Si8C7Ge in No. 6, +1.5% uniaxial strain along [001]
functional: PBE
longest C bond length in the first coordination shell: 2.016 Å
mean transverse strain ε_trans: -0.285 %

Heusler TiFe2Sn in Fm-3m, -1.5% biaxial strain in the (001) plane
functional: PBEsol
remark: doubtful
mean density of states in a window of roughly ±0.2 eV centred on EF: 0.150 states/eV per atom

AlB2N3 in No. 42, at 1.5 GPa
functional: PBE
effective mass of electrons: 0.47 m0

B20 MnSi
functional: LDA
remark: doubtful
volume: 10.9 A^3/atom
experimental value: volume = 11.82 Å³/atom (diffraction)

As2Sb2Se3Te3 in No. 12
functional: MACE-MPA-0 (machine-learned potential)
formation energy from the elements: -0.10 eV atom⁻¹

Mo6PbS8 in R-3, +2.4% biaxial strain in the (0001) plane
functional: PBEsol
strain perpendicular to the (0001) plane: -1.065 %

Bi2S3, ultrathin sheet, on the lattice of Bi2Se3
functional: HSE06@PBE
E_vac − E_CBM: 5.55 eV

Ga2AlAsSb2 in Imm2, -2% biaxial strain in the (001) plane
functional: r2SCAN
volume: 26.3 A^3/atom

ordered W0.5Mo0.5S2 in No. 164, -3% biaxial strain in the (0001) plane
functional: LDA
volume: 16.1 A^3/atom

Ga2Al3Sb5 in Imm2, -0.75% biaxial strain in the (100) plane
functional: r2SCAN
directionally averaged hole effective mass (harmonic mean): 0.157 m0
E_strain: 1.288 meV atom⁻¹
half-trace of the in-plane stress tensor (compression negative): -0.908 GPa

NbZrSi2O8 in No. 82
functional: PBEsol
remark: doubtful: it includes the strain energy of another functional's geometry
formation energy from the elements: -2.84 eV atom⁻¹

GeSi3 in Imm2, +1.5% biaxial strain in the (010) plane, other dimensions held
functional: PBEsol
mean nearest-neighbor separation: 2.388 Å
distance from germanium to the closest atom in its first coordination shell: 2.415 Å
longest Ge bond length in the first coordination shell: 2.462 Å

ordered Si0.25Ge0.75 in No. 156, +0.75% biaxial strain in the (0001) plane
functional: PBE
volume: 23.2 A^3/atom

MgZnO2 in Pmn21
functional: AM05
volume: 12.0 A^3/atom

ordered In0.5Al1.5O3 in No. 8
functional: PBE
effective mass of electrons: 0.34 m0

YC2 in No. 191
functional: rSCAN
volume: 10.8 A^3/atom
experimental value: YC2 (I4/mmm): volume = 13.95 Å³/atom (diffraction)

CdZnTe2 in P3m1
functional: Stillinger-Weber (force field)
remark: without LO-TO splitting
highest optical phonon frequency at Γ: 265 cm^-1

1T-PtSe2, +2% uniaxial strain along [0001]
functional: rev-vdW-DF2
remark: without LO-TO splitting
highest optical phonon frequency at Γ: 220 cm^-1

Mn5FeSn2 in No. 38, at 15 GPa
functional: PBE
magnetization M: 1.17 μB/atom

Cd4S3Te in P3m1, -2.4% biaxial strain in the (0001) plane
functional: Stillinger-Weber (force field)
wavenumber of the lowest-lying optical phonon at the Brillouin zone centre (negative if imaginary): 49.28 cm^-1

Sn3Ge5 in P-43m
functional: SCAN
remark: doubtful: it includes the strain energy of another functional's geometry
formation energy from the elements: 0.06 eV atom⁻¹

ordered Si0.5Sn0.5 in No. 216
functional: WC
ΔE relative to P3m1: 20.07 meV atom⁻¹

Li2Pt in No. 191
functional: WC
C33: 266.8 GPa
C44: 19.35 GPa
VRH Poisson's ratio: 0.304
speed of sound (longitudinal, polycrystalline): 3.730 km s⁻¹
transverse wave speed cT in a polycrystalline solid: 1.978 km s⁻¹
Debye temperature from elastic wave velocities: 277.2 K

cubic perovskite BaCrO3
functional: MS2
remark: not the ground state
magnetization M: 0.40 μB/atom

AuCuSn2 in P-31m, +2.4% uniaxial strain along [1-100]
functional: PET-OMat-S (machine-learned potential)
E_strain: 3.011 meV atom⁻¹
uniaxial stress σ (positive in tension): 1.695 GPa

MgZn2O3 in No. 44, -1% uniaxial strain along [010]
functional: vdW-DF
effective mass of electrons: 0.25 m0

In2Ga2P3Sb in No. 38
functional: PET-OMAD-S (machine-learned potential)
bulk modulus B: 62 GPa

BiSb3Te6 in No. 160, +0.75% biaxial strain in the (0001) plane
functional: PET-OMat-S+D3(BJ) (machine-learned potential)
E_strain: 0.422 meV atom⁻¹
half-trace of the in-plane stress tensor (compression negative): 0.276 GPa

TlPbI3 in No. 221
functional: PBE
effective mass of electrons: 0.17 m0

WMo2Si6 in C222
functional: PBEsol
bulk modulus B: 226 GPa

Mo2Fe2N in No. 123
functional: PBEsol
mean density of states in a window of roughly ±0.2 eV centred on EF: 0.941 states/eV per atom
spin polarisation of the electronic states near the Fermi level: 27.69 %
largest local spin magnetic moment μ_spin: 0.480 μB

ZnFeO2 in No. 123
functional: PBE
mass density: 6.084 g/cm3
mean nearest-neighbor separation: 2.027 Å
length of lattice vector a: 3.814 Å
c-axis length: 2.875 Å
average distance from the Zn site to its 8 nearest neighbors: 2.388 Å